Calculated properties

formula, space group, method, remark, result, experimental value
Ba6Mn2N6O, "R-3, rhombohedral", GGA-PBEsol, doubtful, density of states within about 0.4 eV of the Fermi energy 0.391 states/eV per atom, -
ScSi2, I4/mmm, r2SCAN-L, -, average volume per atom 16.7 Å3/atom, ScSi2 (P6/mmm): volume 15.02 Å³/atom (diffraction)